Formula, Space group, Theory, Result, experiment
tin lead telluride (Sn3PbTe4), Pm-3m, HSE06, volume 32.7 Å3/atom, -
calcium magnesium oxide (Ca2MgO3), P-3m1, LDA, low-frequency dielectric constant 13.7, -
Ga2MgSiO6, R3, r²SCAN+D3(BJ), volume 9.1 Å3/atom, -
orpiment (As2S3), -, HISS, calculated band gap 3.17 eV, band gap 2.6 eV (monoclinic)
hafnium niobium nitride (HfNbN2), Pmmn, r²SCAN+SOC, electronic density of states near the Fermi level (within about 0.2 eV) 0.310 states/eV per atom, -
PtSn2, Pnnm, PBEsol, volume 22.7 Å3/atom, PtSn2 (Fm-3m): volume 22.25 Å³/atom (diffraction)
silver fluoride (AgF3), R-3c, PBEsol, highest Γ-point phonon frequency of the simulation cell 542.3 cm-1, -
Ti2WRh3, P4/mmm, HSE06, volume 14.5 Å3/atom, -